Simulation summary

formula; symmetry; case; experimental value; method; remark; result
RbCsCuBr4; No. 119; -; -; r²SCAN; -; formation energy -1.35 eV/atom
B2AlAsSb2; No. 156; -; -; GGA-PBEsol; -; "density 5.193 g/cm³; mean distance to the nearest neighbour 2.232 Å; lattice constant a 3.785 Å; lattice constant c 9.460 Å; mean distance from the B site to its 4 nearest neighbours 2.273 Å"
ReSSe; No. 186; -; -; PBE+D3(BJ); -; volume 17.9 Å³/atom
ordered Mg0.5Cd0.5Cl2; -; two-dimensional crystal, uniaxial ΔL/L0 = -1% along the in-plane direction orthogonal to a shortest lattice vector; -; PET-MAD-S 1.6+D3(BJ) (machine-learned potential); -; "energy relative to the unstrained cell 0.419 meV/atom; uniaxial stress, positive in tension -0.341 N/m"
AgGaTe2; No. 122; -; formation enthalpy -140.2 kJ/mol; PBE+D3(BJ); doubtful: it includes the strain energy of another functional's geometry; formation energy -0.19 eV/atom
Fe3NiC; No. 221; -; -; r²SCAN; -; net magnetic moment 1.68 μB/atom
ScPb2NbO6; No. 123; -; -; GGA-PBEsol; doubtful; hole mass (harmonic mean over directions) 0.457 m_e
Sc2InAl3Mg3O12; No. 8; under biaxial strain of +1.5% in the (001) plane; -; GGA-PBEsol; -; volume 11.1 Å³/atom
PdCr2RuP4; No. 164; under biaxial strain of -1.2% in the (0001) plane; -; GGA-PBE; -; "density of states within about 0.2 eV of the Fermi level 0.597 states/eV per atom; energy relative to the unstrained cell 1.904 meV/atom; mean in-plane stress, positive in tension -1.414 GPa"
ordered NiSi0.25Ge0.75; No. 6; under biaxial strain of +2.4% in the (010) plane; -; CHGNet 0.3.0 (machine-learned potential); -; volume 13.4 Å³/atom
AsVSe4; No. 187; -; -; PBE+D3(BJ); -; "density 5.858 g/cm³; mean distance to the nearest neighbour 2.575 Å; lattice constant a 3.355 Å; lattice constant c 12.85 Å; mean distance from the As site to its 6 nearest neighbours 2.649 Å"
Zr2Ti2NbN5; No. 12; -; -; r²SCAN; -; "lattice constant a 10.37 Å; lattice constant b 3.128 Å; lattice constant c 7.698 Å; density 6.765 g/cm³; mean distance to the nearest neighbour 2.153 Å; β of the conventional cell 119.8 °"
MgSnCTe; No. 160; -; -; GGA-PBEsol; -; formation energy 0.55 eV/atom
CaRuO3; No. 74; -; -; GGA-PBE; -; net magnetic moment 0.37 μB/atom
VSnS2Se2; -; two-dimensional crystal, keeping the TaSnS2Se2 lattice; -; WC; -; "density of states within about 0.2 eV of the Fermi level 0.584 states/eV per atom; spin polarisation near the Fermi level 63.57 %; largest spin moment on one atom 0.846 μB"
MoIrSe2Te2; P2/m; -; -; LDA; -; "density of states within about 0.2 eV of the Fermi level 0.561 states/eV per atom; spin polarisation near the Fermi level 18.65 %; largest spin moment on one atom 0.418 μB"
ordered In0.5Ga0.5As; No. 156; -; -; GGA-PBEsol; -; "density 5.452 g/cm³; mean distance to the nearest neighbour 2.517 Å; lattice constant a 4.143 Å; lattice constant c 13.70 Å; mean distance from the As site to its 4 nearest neighbours 2.549 Å"
Ta4WHf2C7; No. 8; -; -; WC; -; density of states within about 0.4 eV of the Fermi level 0.275 states/eV per atom
rock-salt InN; Fm-3m; +1.5% biaxial strain in the (001) plane; -; RPBE; doubtful; density of states within about 0.2 eV of the Fermi level 0.024 states/eV per atom
In2GaAlN4; No. 8; -2% [100] uniaxial strain; -; GGA-PBE; -; "energy relative to the unstrained cell 3.506 meV/atom; uniaxial stress, positive in tension -4.058 GPa"
MnBiGaTe4; -; two-dimensional crystal; -; rSCAN; -; net magnetic moment 0.67 μB/atom
tetragonal PbTiO3; P4mm; +3.6% biaxial strain in the (100) plane, other dimensions held; -; GW (G₀W₀@PBE); -; theoretical smallest direct gap 3.979 eV
Ce2BiO2; No. 139; -; volume 22.35 Å³/atom (diffraction); GGA-PBEsol; -; volume 20.2 Å³/atom
AlCl3; No. 12; -; refractive index 1.56 (at 589 nm); PBE+D3(BJ); -; "lowest optical phonon at the zone centre (negative if imaginary) 113.4 cm⁻¹; mean electronic relative permittivity 3.095; long-wavelength refractive index (mean over directions) 1.759"